| Crystal | Symmetry | Functional | Remark | Result | observed |
|---|---|---|---|---|---|
| PdCoLa2 | Amm2 | DFT-r2SCAN | - | maximum atomic magnetic moment μ_max 1.41 μ_B; μ_0M_s 0.00 T; Fermi-level spin polarization magnitude 0.0 %; magnetic energy difference ΔE = E_other − EFM (lowest-energy other order) -41 meV per magnetic atom | - |
| GaZrIr2 | Fm-3m | DFT-r2SCAN | - | maximum atomic magnetic moment μ_max 0.49 μ_B; μ_0M_s 0.18 T; Fermi-level spin polarization magnitude 86 %; magnetic energy difference ΔE = E_other − EFM (lowest-energy other order) 22.7 meV per magnetic atom | - |
| Mn18Al24Pb5 | P4/mmm | DFT-r2SCAN | the magnetic order is undecided | maximum atomic magnetic moment μ_max 3.09 μ_B; μ_0M_s 0.00 T; Fermi-level spin polarization magnitude 0.0 %; magnetic energy difference ΔE = E_other − EFM (lowest-energy other order) -20 meV per magnetic atom | - |
| Ru4SiP | P4mm | DFT-r2SCAN | the magnetic order is undecided | maximum atomic magnetic moment μ_max 0.46 μ_B; μ_0M_s 0.00 T; Fermi-level spin polarization magnitude 0.0 %; magnetic energy difference ΔE = E_other − EFM (lowest-energy other order) -2 meV per magnetic atom | - |
| Pt2BaAs2 | P4/mmm | DFT-r2SCAN | the magnetic order is undecided | maximum atomic magnetic moment μ_max 0.14 μ_B; μ_0M_s 0.04 T; Fermi-level spin polarization magnitude 12 %; magnetic energy difference ΔE = E_other − EFM (lowest-energy other order) 2 meV per magnetic atom | - |
| ZnV4Ge2Si | I4/mcm | DFT-r2SCAN | - | maximum atomic magnetic moment μ_max 1.31 μ_B; μ_0M_s 0.00 T; Fermi-level spin polarization magnitude 0.0 %; magnetic energy difference ΔE = E_other − EFM (lowest-energy other order) -50 meV per magnetic atom | - |
| ScLaSi | P4/nmm | DFT-r2SCAN | - | maximum atomic magnetic moment μ_max 0.45 μ_B; μ_0M_s 0.25 T; Fermi-level spin polarization magnitude 18 %; magnetic energy difference ΔE = E_other − EFM (lowest-energy other order) 23.9 meV per magnetic atom | - |
| ZrMg2 | P63/mmc | DFT-r2SCAN | - | maximum atomic magnetic moment μ_max 0.86 μ_B; μ_0M_s 0.24 T; Fermi-level spin polarization magnitude 17 %; magnetic energy difference ΔE = E_other − EFM (lowest-energy other order) 54 meV per magnetic atom | - |
| Al4ThSmPr | Imm2 | DFT-r2SCAN | 4f moments left out | maximum atomic magnetic moment μ_max 0.21 μ_B; μ_0M_s 0.08 T; Fermi-level spin polarization magnitude 12 %; magnetic energy difference ΔE = E_other − EFM (lowest-energy other order) 9 meV per magnetic atom | - |
| ZrCa2HO2 | P4/nmm | r²SCAN+rVV10 | - | maximum atomic magnetic moment μ_max 0.17 μ_B; μ_0M_s 0.00 T; Fermi-level spin polarization magnitude 0.0 %; magnetic energy difference ΔE = E_other − EFM (lowest-energy other order) -30 meV per magnetic atom | - |
| NpTe2 | Immm | DFT-r2SCAN | - | maximum atomic magnetic moment μ_max 3.73 μ_B; Fermi-level spin polarization magnitude 80 % | - |
| NiCo2Ti | P4/mmm | DFT-r2SCAN | - | maximum atomic magnetic moment μ_max 1.36 μ_B; μ_0M_s 0.46 T; Fermi-level spin polarization magnitude 88 % | - |
| FeOBr | Pmmn | r²SCAN+rVV10 | - | maximum atomic magnetic moment μ_max 3.70 μ_B; μ_0M_s 0.00 T; magnetic energy difference ΔE = E_other − EFM (lowest-energy other order) -177 meV per magnetic atom | - |
| Ir5Gd | P6/mmm | DFT-r2SCAN | the magnetic order is undecided | maximum atomic magnetic moment μ_max 7.03 μ_B; μ_0M_s 0.77 T; Fermi-level spin polarization magnitude 7 %; magnetic energy difference ΔE = E_other − EFM (lowest-energy other order) 1 meV per magnetic atom | - |
| La4NiN | Cmcm | DFT-r2SCAN | - | maximum atomic magnetic moment μ_max 0.10 μ_B; μ_0M_s 0.02 T; Fermi-level spin polarization magnitude 7 %; magnetic energy difference ΔE = E_other − EFM (lowest-energy other order) 82.4 meV per magnetic atom | - |
| ULaTe2 | P4/mmm | DFT-r2SCAN | - | maximum atomic magnetic moment μ_max 2.88 μ_B; μ_0M_s 0.00 T; Fermi-level spin polarization magnitude 0.0 %; magnetic energy difference ΔE = E_other − EFM (lowest-energy other order) -12.8 meV per magnetic atom | - |
| Sc2La3Ge3 | P4/mmm | DFT-r2SCAN | the magnetic order is undecided | maximum atomic magnetic moment μ_max 0.19 μ_B; μ_0M_s 0.04 T; Fermi-level spin polarization magnitude 47 %; magnetic energy difference ΔE = E_other − EFM (lowest-energy other order) 1 meV per magnetic atom | - |
| Nb4Ti2O2N5 | P-3m1 | DFT-r2SCAN | - | maximum atomic magnetic moment μ_max 0.23 μ_B; μ_0M_s 0.00 T; Fermi-level spin polarization magnitude 0.0 %; magnetic energy difference ΔE = E_other − EFM (lowest-energy other order) -2 meV per magnetic atom | - |
| PdIr3Gd4 | Im-3m | DFT-r2SCAN | - | maximum atomic magnetic moment μ_max 7.09 μ_B; μ_0M_s 1.96 T; Fermi-level spin polarization magnitude 9 %; magnetic energy difference ΔE = E_other − EFM (lowest-energy other order) 24 meV per magnetic atom | - |
| rock-salt MnO | - | r²SCAN+U | - | maximum atomic magnetic moment μ_max 4.25 μ_B; μ_0M_s 0.00 T; magnetic energy difference ΔE = E_other − EFM (lowest-energy other order) -71 meV per magnetic atom | ordered moment = 4.8 μB (for Mn) |
| UCoBi2 | P4/nmm | DFT-r2SCAN | the magnetic order is undecided | maximum atomic magnetic moment μ_max 2.52 μ_B; μ_0M_s 0.00 T; Fermi-level spin polarization magnitude 0.0 %; magnetic energy difference ΔE = E_other − EFM (lowest-energy other order) -64 meV per magnetic atom | - |
| Al6UTh | P-6m2 | DFT-PBE | - | maximum atomic magnetic moment μ_max 2.20 μ_B; μ_0M_s 0.00 T; Fermi-level spin polarization magnitude 0.0 %; magnetic energy difference ΔE = E_other − EFM (lowest-energy other order) -19 meV per magnetic atom | - |
| Ni2Mg | P63/mmc | DFT-r2SCAN | - | maximum atomic magnetic moment μ_max 0.52 μ_B; μ_0M_s 0.22 T; Fermi-level spin polarization magnitude 57 %; magnetic energy difference ΔE = E_other − EFM (lowest-energy other order) 2 meV per magnetic atom | - |
| NiEuSi2 | Cmcm | DFT-r2SCAN | - | maximum atomic magnetic moment μ_max 6.65 μ_B; μ_0M_s 0.00 T; Fermi-level spin polarization magnitude 0.0 %; magnetic energy difference ΔE = E_other − EFM (lowest-energy other order) -30 meV per magnetic atom | - |
| NiHf2Te2 | R3m | r²SCAN+rVV10 | - | maximum atomic magnetic moment μ_max 0.15 μ_B; μ_0M_s 0.08 T; Fermi-level spin polarization magnitude 34 %; magnetic energy difference ΔE = E_other − EFM (lowest-energy other order) 42.4 meV per magnetic atom | - |
| Sn3Np | Pm-3m | DFT-r2SCAN | - | maximum atomic magnetic moment μ_max 3.84 μ_B; μ_0M_s 0.00 T; Fermi-level spin polarization magnitude 0.0 %; magnetic energy difference ΔE = E_other − EFM (lowest-energy other order) -124.8 meV per magnetic atom | ordered moment = 0.29 μB (AuCu3 type, for Np, from Mössbauer effect, not neutrons) |
| Au2Hf | I4/mmm | r²SCAN+rVV10 | - | maximum atomic magnetic moment μ_max 0.09 μ_B; μ_0M_s 0.04 T; Fermi-level spin polarization magnitude 26 %; magnetic energy difference ΔE = E_other − EFM (lowest-energy other order) 4 meV per magnetic atom | - |
| Zr2ThCaSb2 | Pmma | r²SCAN+rVV10 | the magnetic order is undecided | maximum atomic magnetic moment μ_max 0.29 μ_B; μ_0M_s 0.09 T; Fermi-level spin polarization magnitude 4 % | - |
| ZrCeSb | P4/nmm | r²SCAN+rVV10 | - | maximum atomic magnetic moment μ_max 1.24 μ_B; Fermi-level spin polarization magnitude 0.0 % | - |
| HfMnN2 | P2/c | DFT-r2SCAN | - | maximum atomic magnetic moment μ_max 4.08 μ_B; μ_0M_s 0.00 T; magnetic energy difference ΔE = E_other − EFM (lowest-energy other order) -87 meV per magnetic atom | - |
| Heusler MnRh2Ge | - | DFT-r2SCAN | - | maximum atomic magnetic moment μ_max 3.87 μ_B; μ_0M_s 1.06 T; Fermi-level spin polarization magnitude 83 %; magnetic energy difference ΔE = E_other − EFM (lowest-energy other order) 20 meV per magnetic atom | net moment = 1.16 μB/atom |
| Pd6Mg2Pr3 | Im-3m | DFT-r2SCAN | 4f moments left out | maximum atomic magnetic moment μ_max 0.04 μ_B; μ_0M_s 0.03 T; Fermi-level spin polarization magnitude 6 % | - |